With PET-OMAD-S+D3(BJ) (machine-learned potential), we obtain for the zirconium platinum sulfide ZrPtS4 (#10) (+0.75% biaxial strain in the (100) plane) a volume of 18.5 Å³ per atom.
With PBE, we obtain for the hafnium titanium aluminum carbide Hf3TiAl2C2 (#164) a volume of 16.1 Å³ per atom.
With PBE, we obtain for the ruthenium platinum palladium silicide Ru3PtPdSi5 (#99) a volume of 13.4 Å³ per atom.
Calculations on In2GaBP4 (#6) with LAK yield a volume of 21.1 Å³ per atom.
Calculations on the barium samarium manganese oxide BaSmMnO4 (#39) with PBE+U yield a volume of 14.5 Å³ per atom.
Calculations on intermetallic MnCoNiPb (#216) with rVV10 yield a volume of 14.9 Å³ per atom.
With PBEsol, we obtain for intermetallic Sc2In (#194) (-1.2% biaxial strain in the (10-10) plane) a volume of 22.0 Å³ per atom.
With PBEsol, we obtain for Pb5Se3Te2 (C2/m) (remark: doubtful: it relaxed to a cell whose proportions differ from the given one's by over 8%) a volume of 30.3 Å³ per atom.
Calculations on GeSi5N8 (R-3m) (+0.8% biaxial strain in the (0001) plane) with GFN1-xTB (tight binding) yield a volume of 9.3 Å³ per atom.
Calculations on intermetallic RuNi (#166) (-0.8% biaxial strain in the (0001) plane) with LDA yield a volume of 11.6 Å³ per atom.
With LDA, we obtain for HfZr3 (P-6m2) a volume of 21.5 Å³ per atom.
With r2SCAN, we obtain for Ba2GeO4 (barium orthogermanate) (#62) a volume of 16.9 Å³ per atom.
With SevenNet-l3i5 (machine-learned potential), we obtain for the lead hafnium titanium oxide Pb3HfTi2O9 (#65) (at 2 GPa) a volume of 13.0 Å³ per atom.
With LDA, we obtain for PbSnO2 (Pma2) (+2% biaxial strain in the (001) plane) a volume of 18.0 Å³ per atom.
With LDA, we obtain for Na2NCl (#187) a volume of 17.5 Å³ per atom.
With rev-vdW-DF2, we obtain for TiNiP2S6 (#5) a volume of 19.0 Å³ per atom.
With PBEsol, we obtain for the calcium hafnium nickel silicide CaHfNi4Si4 (#12) a volume of 14.0 Å³ per atom.
Calculations on the hafnium tantalum niobium silicide HfTaNbSi6 (#3) with MACE-MPA-0 (machine-learned potential) yield a volume of 15.1 Å³ per atom.
Calculations on Ti2NbN3 (Immm) with MACE-MPA-0 (machine-learned potential) yield a volume of 10.0 Å³ per atom.
With rigid-ion Morse (force field), we obtain for MgNi3O4 (R-3m) (+2.4% biaxial strain in the (11-20) plane) a volume of 9.6 Å³ per atom.
Experiment gives unstrained SiC (P3m1) a volume of 10.35 Å³/atom (diffraction). Calculations on 15R-silicon carbide (-0.5% biaxial strain in the (0001) plane) with PBEsol yield a volume of 10.2 Å³ per atom.
Calculations on intermetallic Ni3Zn3Pb2 (#25) with MACE-MPA-0 (machine-learned potential) yield a volume of 17.3 Å³ per atom.
With PBEsol, we obtain for the calcium palladium phosphide CaPd2P2 (#139) (+2% biaxial strain in the (001) plane) a volume of 16.6 Å³ per atom.
Calculations on Cd4SSeTe2 (#12) with PBE yield a volume of 25.2 Å³ per atom.